Simulation summary

Compound	Symmetry	Case	Theory	Remark	Result	experiment
tetragonal La2NiAlO6	P4/mmm, No. 123	-	DFT-PBEsol	-	mass density 7.060 g cm⁻³; average nearest-neighbor distance 2.037 angstrom; a 3.793 angstrom; unit-cell parameter c 7.512 angstrom; mean Ni-site bond distance (CN = 6) 1.888 angstrom	-
rutile GeO2	-	at 7.5 GPa	DFT-PBEsol	-	static relative permittivity 12.9	GeO2 (P42/mnm) at ambient pressure: static permittivity 14.5 (single crystal, in the basal plane, infrared reflectance)
monoclinic ZrTi2O6	C2, No. 5	+1.5% biaxial strain in the (100) plane	DFT-PBEsol	doubtful	reciprocal of the direction-averaged inverse hole effective mass 1.721 mₑ	-
CaF2	Fm-3m	-	RPBE	-	shear modulus (VRH average) 34.06 GPa; VRH-averaged elastic modulus E 87.55 GPa; single-crystal elastic constant C11 141.2 GPa; single-crystal elastic constant C12 31.28 GPa; single-crystal elastic constant C44 24.47 GPa	shear modulus 42 GPa (polycrystal), Young's modulus 109.6 GPa (polycrystal, 298 K, Hill average computed from single-crystal elastic constants), C11 164.2 GPa (298 K, adiabatic), C12 44.96 GPa (single crystal, 273.1 K), C44 33.8 GPa (fluorite, single crystal, 295.5 K, adiabatic)